Simulation summary

crystal, symmetry, case, measured, theory, remark, result
V3MoRu2, P4/mmm, -, -, HSE, -, theoretical band gap 0.00 eV
Zn3Si2GeP6, C2, -, -, GGA-PBEsol, -, electron effective mass 0.20 electron masses
Ba3Ga2O6, I4/mmm, -, -, LDA, -, formation energy -2.65 eV per atom
ZrV2S4Se2, P-3m1, under biaxial strain of -1.5% in the (0001) plane, -, rVV10, -, theoretical band gap 0.00 eV
Al2PSb, Pmc21, at 6 gigapascals, -, r²SCAN, without LO-TO splitting, highest zone-center phonon 469 cm⁻¹
GaN (gallium nitride), P42/mnm, -, GaN (P63mc): volume = 11.52 Å³/atom (diffraction), r²SCAN, -, volume 12.0 Å³ per atom
Cs2Hg3Sn2S8, P-1, -, -, LDA (VWN), -, theoretical band gap 1.55 eV
monoclinic HfO2, P21/c, -2% biaxial strain in the (010) plane, "HfO2 (P21/c): a = 5.117, b = 5.175, c = 5.291 Å (on the paper's own axes); unstrained HfO2 (monoclinic, baddeleyite type, P21/c): density = 10.108 g/cm³ (298 K, X-ray density)", r²SCAN, -, lattice constant a 4.991 Å; lattice constant b 5.236 Å; lattice constant c 5.164 Å; density 10.50 g/cm³; mean distance to the nearest neighbour 2.054 Å; shortest distance from Hf to its first shell of neighbours 2.022 Å
LiTiIrSn, F-43m, -, -, r²SCAN+D3(BJ)-ATM, -, static dielectric constant 30.1
Cs2PdH4, P42/mnm, +2.4% uniaxial strain parallel to [001], -, r²SCAN, -, theoretical band gap 3.16 eV
SbP3O4F4, P1, lattice parameters set to AsP3O4F4 values, -, DD-PBE0+SOC, -, theoretical smallest direct gap 6.318 eV
Cr2Pt4NiPd, I4/mmm, -, -, MS1, -, density of states within about 0.4 eV of the Fermi level 0.862 states/eV per atom; spin polarisation near the Fermi level 29.75 %; largest spin moment on one atom 2.991 μB
La2NiZn, Amm2, under biaxial strain of +3% in the (001) plane, -, r²SCAN, -, lowest optical phonon at the zone centre (negative if imaginary) 34.09 cm⁻¹
Sr3Sc4O9, R-3, -, -, GGA-PBEsol, -, lowest optical phonon at the zone centre (negative if imaginary) -130.8 cm⁻¹; mean electronic relative permittivity 4.397; long-wavelength refractive index (mean over directions) 2.097; birefringence (extraordinary less ordinary index) 0.056
SiF3, Fm-3m, -, -, SCAN+rVV10, -, volume 14.4 Å³ per atom
LaNbO4, P4/nbm, -, "LaNbO4 (C2/c): optical gap = 4.35 eV (from a fit that allows for excitons, at an unstated temperature, by diffuse reflectance, on a powder)", HSE, -, theoretical smallest direct gap 5.420 eV